Computed values

We ran the RPA on formation and cohesion (on r2SCAN's orbitals) on Ag₂HgSiTe₄ in I-4 and found that its formation energy in the random phase approximation is -0.12 eV atom⁻¹ and its atomisation energy per atom within the random phase approximation (RPA) is 2.53 eV atom⁻¹.

When B2 FeTi is calculated with the RPA on formation and cohesion (on r2SCAN's orbitals) (remark: from hcp Ti), the formation energy in the random phase approximation is -0.355 eV atom⁻¹. Experimentally, FeTi (Pm-3m) has a formation enthalpy of -45 kJ/mol, or -0.2332 eV/atom (298 K, solution calorimetry in liquid Al).

We ran the RPA on formation and cohesion (on r2SCAN's orbitals) on anti-Ruddlesden-Popper Ca₄OP₂ and found that its formation energy in the random phase approximation is -1.85 eV atom⁻¹ and its atomisation energy per atom within the random phase approximation (RPA) is 4.04 eV atom⁻¹.

We ran the RPA on formation and cohesion (on r2SCAN's orbitals) on wurtzite gallium nitride and found that its formation energy in the random phase approximation is -0.64 eV atom⁻¹ and its atomisation energy per atom within the random phase approximation (RPA) is 4.38 eV atom⁻¹. When it is measured, the formation enthalpy is -130 kJ/mol, or -0.67 eV per atom (a quantity whose measured values have been debated) and the cohesive energy is 4.64 eV per atom (wurtzite).